First-principles data

When Co3Si (P63/mmc) (double counting: fixed, kelvin: 600) is calculated with PBEsol+DMFT at 600 K with a fixed double counting, paramagnetic, the paramagnetic DMFT band gap is 0.0 eV, the ratio of the DMFT effective mass to the band mass is 1.7, the DMFT Sommerfeld coefficient Cel/T per formula unit is 22.9 mJ/(mol K²), the largest long-lived local moment along one axis in paramagnetic DMFT is 0.4 Bohr magnetons and the largest single-axis instantaneous local moment from dynamical mean-field theory is 1.47 Bohr magnetons. Measurements on Co3Si (phase not stated) find a band gap of 0 eV (metallic, no gap).

We ran PBEsol+DMFT at 600 K, paramagnetic on KRhO3 (Pm-3m, No. 221) (double counting: following, kelvin: 600) and found that its paramagnetic DMFT band gap is 0.0 eV, its ratio of the DMFT effective mass to the band mass is 1.4, its DMFT Sommerfeld coefficient Cel/T per formula unit is 29.7 mJ/(mol K²), its largest long-lived local moment along one axis in paramagnetic DMFT is 0.6 Bohr magnetons and its largest single-axis instantaneous local moment from dynamical mean-field theory is 1.58 Bohr magnetons.

When NaMn3Nb4O12 (Im-3) (double counting: following, kelvin: 600) is calculated with PBEsol+DMFT at 600 K, paramagnetic, the paramagnetic DMFT band gap is 0.0 eV, the largest long-lived local moment along one axis in paramagnetic DMFT is 4.8 Bohr magnetons and the largest single-axis instantaneous local moment from dynamical mean-field theory is 4.83 Bohr magnetons.

When Ti2Co3Si (P6_3/mmc, No. 194) is calculated with PBEsol+DMFT at 600 K with a fixed double counting, paramagnetic, the paramagnetic DMFT band gap is 0.0 eV, the ratio of the DMFT effective mass to the band mass is 1.3, the DMFT Sommerfeld coefficient Cel/T per formula unit is 16.9 mJ/(mol K²), the largest single-axis instantaneous local moment from dynamical mean-field theory is 1.62 Bohr magnetons and the largest long-lived local moment along one axis in paramagnetic DMFT is 0.1 Bohr magnetons.

We ran PBEsol+DMFT at 600 K, paramagnetic on Ti3O2F5 (Immm) (double counting: following, kelvin: 600) and found that its paramagnetic DMFT band gap is 0.0 eV, its ratio of the DMFT effective mass to the band mass is 2.3, its DMFT Sommerfeld coefficient Cel/T per formula unit is 44.1 mJ/(mol K²), its largest long-lived local moment along one axis in paramagnetic DMFT is 0.6 Bohr magnetons and its largest single-axis instantaneous local moment from dynamical mean-field theory is 1.33 Bohr magnetons.

We ran PBEsol+DMFT at 600 K with a fixed double counting, paramagnetic on Ba3Ti2O6 (I4/mmm, No. 139) (double counting: fixed, kelvin: 600) and found that its paramagnetic DMFT band gap is 0.0 eV, its ratio of the DMFT effective mass to the band mass is 1.6, its DMFT Sommerfeld coefficient Cel/T per formula unit is 29.2 mJ/(mol K²), its largest long-lived local moment along one axis in paramagnetic DMFT is 0.4 Bohr magnetons and its largest single-axis instantaneous local moment from dynamical mean-field theory is 1.35 Bohr magnetons.

When LaYFe4 (F-43m, No. 216) (double counting: fixed, kelvin: 600) is calculated with PBEsol+DMFT at 600 K with a fixed double counting, paramagnetic, the paramagnetic DMFT band gap is 0.0 eV, the ratio of the DMFT effective mass to the band mass is 3.2, the DMFT Sommerfeld coefficient Cel/T per formula unit is 120.4 mJ/(mol K²), the largest long-lived local moment along one axis in paramagnetic DMFT is 1.6 Bohr magnetons and the largest single-axis instantaneous local moment from dynamical mean-field theory is 2.29 Bohr magnetons.

When CuMnF4 (P2_1, No. 4) (double counting: following, kelvin: 600) is calculated with PBEsol+DMFT at 600 K, paramagnetic, the paramagnetic DMFT band gap is 6.6 eV, the largest long-lived local moment along one axis in paramagnetic DMFT is 4.9 Bohr magnetons and the largest single-axis instantaneous local moment from dynamical mean-field theory is 4.92 Bohr magnetons.

We ran PBEsol+DMFT at 600 K, paramagnetic on La2Cr2O3Se2 (I4/mmm, No. 139) (double counting: following, kelvin: 600) and found that its paramagnetic DMFT band gap is 0.3 eV, its largest long-lived local moment along one axis in paramagnetic DMFT is 3.8 Bohr magnetons and its largest single-axis instantaneous local moment from dynamical mean-field theory is 3.88 Bohr magnetons.

We ran PBEsol+DMFT at 600 K with a fixed double counting, paramagnetic on Li2Fe3Ni9P7 (P-6) (double counting: fixed, kelvin: 600) and found that its paramagnetic DMFT band gap is 0.0 eV, its ratio of the DMFT effective mass to the band mass is 1.8, its DMFT Sommerfeld coefficient Cel/T per formula unit is 65.8 mJ/(mol K²), its largest long-lived local moment along one axis in paramagnetic DMFT is 0.9 Bohr magnetons and its largest single-axis instantaneous local moment from dynamical mean-field theory is 1.93 Bohr magnetons.

We ran PBEsol+DMFT at 600 K, paramagnetic on Mn3Pd2F10 (P4_2/mnm, No. 136) (double counting: following, kelvin: 600) and found that its paramagnetic DMFT band gap is 5.2 eV, its largest long-lived local moment along one axis in paramagnetic DMFT is 4.9 Bohr magnetons and its largest single-axis instantaneous local moment from dynamical mean-field theory is 4.92 Bohr magnetons.

We ran PBEsol+DMFT at 600 K with J = 0.44 eV and a fixed double counting, paramagnetic on antiperovskite Co3ZnN (j: 0.44, double counting: fixed, kelvin: 600) and found that its paramagnetic DMFT band gap is 0.0 eV, its ratio of the DMFT effective mass to the band mass is 1.7, its DMFT Sommerfeld coefficient Cel/T per formula unit is 29.9 mJ/(mol K²), its largest long-lived local moment along one axis in paramagnetic DMFT is 0.4 Bohr magnetons and its largest single-axis instantaneous local moment from dynamical mean-field theory is 1.39 Bohr magnetons.

We ran PBEsol+DMFT at 600 K, paramagnetic on PdRhO4 (P2/m, No. 10) (double counting: following, kelvin: 600) and found that its paramagnetic DMFT band gap is 0.0 eV, its ratio of the DMFT effective mass to the band mass is 1.7, its DMFT Sommerfeld coefficient Cel/T per formula unit is 15.2 mJ/(mol K²), its largest long-lived local moment along one axis in paramagnetic DMFT is 0.5 Bohr magnetons and its largest single-axis instantaneous local moment from dynamical mean-field theory is 1.39 Bohr magnetons.

We ran PBEsol+DMFT at 600 K with a fixed double counting, paramagnetic on Fe3Co2 (R-3m, No. 166) (double counting: fixed, kelvin: 600) and found that its paramagnetic DMFT band gap is 0.0 eV, its largest long-lived local moment along one axis in paramagnetic DMFT is 2.2 Bohr magnetons and its largest single-axis instantaneous local moment from dynamical mean-field theory is 2.58 Bohr magnetons.

We ran PBEsol+DMFT at 600 K with J = 0.4 eV and a fixed double counting, paramagnetic on Fe2TiSb (Fm-3m) (j: 0.4, double counting: fixed, kelvin: 600) and found that its paramagnetic DMFT band gap is 0.0 eV, its ratio of the DMFT effective mass to the band mass is 1.8, its DMFT Sommerfeld coefficient Cel/T per formula unit is 38.9 mJ/(mol K²), its largest long-lived local moment along one axis in paramagnetic DMFT is 0.5 Bohr magnetons and its largest single-axis instantaneous local moment from dynamical mean-field theory is 1.60 Bohr magnetons.

When FeV2S4 (C2/m, No. 12) (double counting: fixed, kelvin: 600) is calculated with PBEsol+DMFT at 600 K with a fixed double counting, paramagnetic, the paramagnetic DMFT band gap is 0.0 eV, the largest long-lived local moment along one axis in paramagnetic DMFT is 2.8 Bohr magnetons and the largest single-axis instantaneous local moment from dynamical mean-field theory is 2.97 Bohr magnetons.

When BaFeO4 (Pnma) (double counting: following, kelvin: 600) is calculated with PBEsol+DMFT at 600 K, paramagnetic, the paramagnetic DMFT band gap is 0.7 eV, the largest long-lived local moment along one axis in paramagnetic DMFT is 1.6 Bohr magnetons and the largest single-axis instantaneous local moment from dynamical mean-field theory is 2.21 Bohr magnetons.

We ran PBEsol+DMFT at 600 K with J = 0.4 eV, paramagnetic on O'3-NaNiO2 (C2/m, No. 12) (j: 0.4, double counting: following, kelvin: 600) and found that its paramagnetic DMFT band gap is 0.5 eV, its largest long-lived local moment along one axis in paramagnetic DMFT is 0.9 Bohr magnetons and its largest single-axis instantaneous local moment from dynamical mean-field theory is 1.25 Bohr magnetons.

When YbCrO3 (Pnma) (valence: 3, double counting: following, kelvin: 600) is calculated with PBEsol+DMFT at 600 K with no 4f levels on trivalent Yb, paramagnetic, the paramagnetic DMFT band gap is 2.6 eV, the largest long-lived local moment along one axis in paramagnetic DMFT is 2.9 Bohr magnetons and the largest single-axis instantaneous local moment from dynamical mean-field theory is 3.04 Bohr magnetons.

When spinel CoFe2O4 (u: 3.3, double counting: following, kelvin: 600) is calculated with PBEsol+DMFT at 600 K with U = 3.3 eV, paramagnetic, the paramagnetic DMFT band gap is 1.8 eV, the largest long-lived local moment along one axis in paramagnetic DMFT is 4.6 Bohr magnetons and the largest single-axis instantaneous local moment from dynamical mean-field theory is 4.65 Bohr magnetons.

When Ag2RuNbO6 (C2, No. 5) (double counting: following, kelvin: 600) is calculated with PBEsol+DMFT at 600 K, paramagnetic, the paramagnetic DMFT band gap is 0.7 eV, the largest long-lived local moment along one axis in paramagnetic DMFT is 2.3 Bohr magnetons and the largest single-axis instantaneous local moment from dynamical mean-field theory is 2.66 Bohr magnetons.

When LuMn5Bi6 (C2/m, No. 12) (double counting: fixed, kelvin: 600) is calculated with PBEsol+DMFT at 600 K with a fixed double counting, paramagnetic, the paramagnetic DMFT band gap is 0.0 eV, the largest long-lived local moment along one axis in paramagnetic DMFT is 3.7 Bohr magnetons and the largest single-axis instantaneous local moment from dynamical mean-field theory is 3.81 Bohr magnetons.

We ran PBEsol+DMFT at 600 K with a fixed double counting, paramagnetic on Ag2CoTe2 (Ibam, No. 72) (double counting: fixed, kelvin: 600) and found that its paramagnetic DMFT band gap is 0.0 eV, its ratio of the DMFT effective mass to the band mass is 1.8, its DMFT Sommerfeld coefficient Cel/T per formula unit is 17.5 mJ/(mol K²), its largest long-lived local moment along one axis in paramagnetic DMFT is 0.8 Bohr magnetons and its largest single-axis instantaneous local moment from dynamical mean-field theory is 1.59 Bohr magnetons.

We ran PBEsol+DMFT at 600 K with a fixed double counting, paramagnetic on Ti3Fe9Si4 (Pm-3m) (double counting: fixed, kelvin: 600) and found that its paramagnetic DMFT band gap is 0.0 eV, its largest long-lived local moment along one axis in paramagnetic DMFT is 2.4 Bohr magnetons and its largest single-axis instantaneous local moment from dynamical mean-field theory is 2.61 Bohr magnetons.

We ran PBEsol+DMFT at 600 K with a fixed double counting, paramagnetic on MnPdGa4 (P4_2/mmc, No. 131) (double counting: fixed, kelvin: 600) and found that its paramagnetic DMFT band gap is 0.0 eV, its ratio of the DMFT effective mass to the band mass is 1.7, its DMFT Sommerfeld coefficient Cel/T per formula unit is 13.1 mJ/(mol K²), its largest long-lived local moment along one axis in paramagnetic DMFT is 0.9 Bohr magnetons and its largest single-axis instantaneous local moment from dynamical mean-field theory is 2.16 Bohr magnetons.

When V3AuN (Pm-3m, No. 221) (double counting: fixed, kelvin: 600) is calculated with PBEsol+DMFT at 600 K with a fixed double counting, paramagnetic, the paramagnetic DMFT band gap is 0.0 eV, the ratio of the DMFT effective mass to the band mass is 1.6, the DMFT Sommerfeld coefficient Cel/T per formula unit is 27.8 mJ/(mol K²), the largest long-lived local moment along one axis in paramagnetic DMFT is 0.6 Bohr magnetons and the largest single-axis instantaneous local moment from dynamical mean-field theory is 1.97 Bohr magnetons.

When MnCr2O6 (P4_2/mnm, No. 136) (double counting: following, kelvin: 600) is calculated with PBEsol+DMFT at 600 K, paramagnetic, the paramagnetic DMFT band gap is 0.0 eV, the largest long-lived local moment along one axis in paramagnetic DMFT is 2.8 Bohr magnetons and the largest single-axis instantaneous local moment from dynamical mean-field theory is 3.06 Bohr magnetons.

When MnSbF8 (C2/c, No. 15) (double counting: following, kelvin: 600) is calculated with PBEsol+DMFT at 600 K, paramagnetic, the paramagnetic DMFT band gap is 3.7 eV, the largest long-lived local moment along one axis in paramagnetic DMFT is 3.9 Bohr magnetons and the largest single-axis instantaneous local moment from dynamical mean-field theory is 3.98 Bohr magnetons.

When CdMnO2 (I-42d, No. 122) (double counting: following, kelvin: 600) is calculated with PBEsol+DMFT at 600 K, paramagnetic, the paramagnetic DMFT band gap is 1.1 eV, the largest long-lived local moment along one axis in paramagnetic DMFT is 4.8 Bohr magnetons and the largest single-axis instantaneous local moment from dynamical mean-field theory is 4.83 Bohr magnetons.

When K2NiSe2 (Ibam, No. 72) (double counting: following, kelvin: 600) is calculated with PBEsol+DMFT at 600 K, paramagnetic, the paramagnetic DMFT band gap is 0.0 eV, the ratio of the DMFT effective mass to the band mass is 1.7, the DMFT Sommerfeld coefficient Cel/T per formula unit is 32.5 mJ/(mol K²), the largest long-lived local moment along one axis in paramagnetic DMFT is 0.6 Bohr magnetons and the largest single-axis instantaneous local moment from dynamical mean-field theory is 1.13 Bohr magnetons.

When FeBe3 (P-4m2) (double counting: fixed, kelvin: 600) is calculated with PBEsol+DMFT at 600 K with a fixed double counting, paramagnetic, the paramagnetic DMFT band gap is 0.0 eV, the ratio of the DMFT effective mass to the band mass is 2.0, the DMFT Sommerfeld coefficient Cel/T per formula unit is 15.5 mJ/(mol K²), the largest long-lived local moment along one axis in paramagnetic DMFT is 0.8 Bohr magnetons and the largest single-axis instantaneous local moment from dynamical mean-field theory is 1.85 Bohr magnetons.

When tetragonal BaNi2As2 (I4/mmm, No. 139) is calculated with PBEsol+DMFT at 600 K with a fixed double counting, paramagnetic, the paramagnetic DMFT band gap is 0.0 eV, the ratio of the DMFT effective mass to the band mass is 1.2, the DMFT Sommerfeld coefficient Cel/T per formula unit is 9.8 mJ/(mol K²), the largest single-axis instantaneous local moment from dynamical mean-field theory is 1.00 Bohr magnetons and the largest long-lived local moment along one axis in paramagnetic DMFT is 0.1 Bohr magnetons. Measurements on it find a band gap of 0 eV (metallic, no gap).